DFT results

In the lab, MgWO4 (P2/c) shows a formation enthalpy of -1516 kJ/mol, or -2.619 eV/atom (298 K). Calculations on tetragonal magnesium tungstate (MgWO4) in #141 with DFT (r2SCAN) yield a formation energy of -2.52 eV/atom. Experiment gives BiNbO4 (P-1) a band gap of 3.36 eV (powder, diffuse reflectance). With hybrid DFT (HSE06), we obtain for tetragonal bismuth niobate (BiNbO4) in #141 a calculated least direct gap of 4.33 eV.